Calculations on KAuF6 in R-3 with BEEF-vdW (remark: without LO-TO splitting) yield a maximum zone-center phonon frequency (no LO-TO splitting) of 572 1/cm.

Calculations on LaOs2Al2B in #123 with MACE-MPA-0 (machine-learned potential) (remark: without LO-TO splitting) yield a maximum zone-center phonon frequency (no LO-TO splitting) of 495 1/cm.

Calculations on Rh3NiAl4 in #123 with MACE-MPA-0 (machine-learned potential) (remark: without LO-TO splitting) yield a maximum zone-center phonon frequency (no LO-TO splitting) of 367 1/cm.

Calculations on Sc2Te2O6ClF in #6 with r²SCAN (remark: without LO-TO splitting) yield a maximum zone-center phonon frequency (no LO-TO splitting) of 842 1/cm.

With r²SCAN, we obtain for Li4CuNBrCl in #44 (+1% isotropic strain within the (010) plane) (remark: without LO-TO splitting) a maximum zone-center phonon frequency (no LO-TO splitting) of 723 1/cm.

With PET-OMat-S+D3(BJ) (machine-learned potential), we obtain for COS (carbonyl sulfide) in #160 (remark: without LO-TO splitting) a maximum zone-center phonon frequency (no LO-TO splitting) of 2027 1/cm. Measurements on COS (R3m) find a highest zone-centre phonon of 2004 cm⁻¹ (film, 65 K, infrared transmission at normal incidence).

Calculations on Ta2Pt in I4/mmm with EAM (force field) (remark: doubtful: it relaxed to a cell whose proportions differ from the given one's by over 8%; without LO-TO splitting) yield a maximum zone-center phonon frequency (no LO-TO splitting) of 133 1/cm.

Calculations on Zr3PtAl3Si2 in #189 with HSE (remark: without LO-TO splitting) yield a maximum zone-center phonon frequency (no LO-TO splitting) of 374 1/cm.